Calculated properties

magnesium tantalum oxide Mg₂Ta₂O₇ (#14) by r2SCAN → magnetic moment per atom 0.00 Bohr magnetons per atom
As1 Ca3 N1 (#221) by r2SCAN → TDDFT reflectance at 58.4 nm 0.50 %, TDDFT reflectance at 30.4 nm 1.92 %, absorption length at 58.4 nm (TDDFT) 36.1 nm, absorption length at 30.4 nm (TDDFT) 14.1 nm
V2Cr2C3 (Cmcm), double counting: fixed, bands: pbesol, kelvin: 600 by PBEsol+DMFT at 600 K with a fixed double counting, paramagnetic → DMFT gap in the paramagnetic phase 0.0 eV, m*/m_band (DMFT) 1.40, γ_DMFT per f.u. 21.7 mJ/(mol K²), long-lived local magnetic moment (DMFT) 0.59 μB, instantaneous on-site magnetic moment m_inst (DMFT) 2.046 μB
C1 Co2 Si1 Y2 (#71) by r2SCAN → mass density 5.63 g/cc, ΔE vs. competing phases 0 meV atom⁻¹, atomisation energy per atom 5.54 eV/atom, total DOS at the Fermi energy 0.18 per eV per atom
Ge1 Si1 Th3 (#65), (3 1 1) surface by r2SCAN → E_surf 1.34 J/m2
Sb4Se3SI4 (Pm) by r2SCAN+rVV10 → magnetic moment per atom 0.00 Bohr magnetons per atom
Hg2Cd2ZnTe5 (I-4m2) by G0W0 with spin-orbit coupling → calculated band gap 0.65 eV
Mn2FeGe3 (Cmmm) by r2SCAN → largest site-resolved magnetic moment 2.44 μB, saturation magnetisation μ_0M_s 0.81 T, magnitude of the spin polarisation of the Fermi-level density of states 6 %, energy advantage of parallel spin alignment over the best alternative arrangement 7.6 meV per magnetic atom
calcium vanadium oxide Ca₅VO₆ (#12) by HSE06 → average volume per atom 13.1 Å³ per atom
Ag3 As1 O4 (#164) by r2SCAN → average volume per atom 14.7 Å³ per atom [expt.: Ag3 As1 O4 (P-43n): volume = 14.31 Å³/atom (diffraction)]
Ca1 Ge1 O5 Ti1 (#15) by QSGW with the vertex → fundamental gap from vertex-corrected quasiparticle self-consistent GW 5.65 eV, vertex-corrected QSGW direct band gap 5.70 eV
B1 C2 Y2 (#139), (1 0 5) surface by r2SCAN → work function 2.86 eV
strontium ruthenium oxide Sr₃RuO₆ (#14) by r2SCAN → heat of formation -2.34 eV/atom
intermetallic Co₃Ga₂ (#123) by r2SCAN → shear modulus μ 73 GPa, Young's modulus 193 GPa
intermetallic ScFe₄Al₈ (#139), (1 1 1) surface by r2SCAN → E_surf 1.84 J/m2
intermetallic Ti₂Co₃Sn₂ (#160) by r2SCAN → mass density 7.98 g/cc, ΔE vs. competing phases 23 meV atom⁻¹, atomisation energy per atom 4.64 eV/atom, total DOS at the Fermi energy 0.67 per eV per atom